When Au substituting for Pt (next to 5 Ag and 3 Pt) in Sr2Pt5Ag5 (space group Pmmm) (1 in 10) is calculated with mBEEF, the electronic density of states near the Fermi level (within about 0.4 eV) is 0.346 states/eV per atom.
We ran DFT-r2SCAN on a Zn dopant on a Nb site (Zn_{Nb}) (7-fold site) in Nb5Se4 (space group No. 87) (1 in 15) and found that its substitution energy E_sub is 1.22 eV.
When stishovite (SiO2) (space group P42/mnm) is calculated with HSE03, the calculated max. energy gap near EF is 7.364 eV and the calculated electronic gap between occupied and empty levels is 7.364 eV. Experimentally, it has an optical gap of 8.75 eV (single crystal, 290 K, optical absorption threshold).
We ran DFT-PBEsol on SnCs2BrI3 (space group No. 71) (remark: without LO-TO splitting) and found that its top zone-centre optical mode is 92 1/cm.
When a Cu dopant on a Si site (Cu_{Si}) (site 1 of 2) in orthorhombic iron disilicide (1 in 16) is calculated with r2SCAN+rVV10, the total magnetization of the cell is 3 μ_B and the maximum site-projected spin moment is 1.497 μ_B.
When the (1 0 1) surface of Hf3Si2 (space group No. 127) (4.8 Å film) is calculated with DFT-r2SCAN, the surface formation energy is 2.46 J/m^2.
We ran PBEsol+DMFT on Y6IrRhO14 (space group C2) and found that its calculated band-gap energy is 0.00 eV.
We ran DFT-HSE06 on a neutral O monovacancy (V_{O}) (site 3 of 7) in Nb3Bi4LiO14 (space group No. 15) (44-atom cell) and found that its calculated max. energy gap near EF is 2.081 eV and its calculated electronic gap between occupied and empty levels is 1.664 eV. Experiment gives undoped Nb3Bi4LiO14 (C2/c) a band gap of 3.0 eV.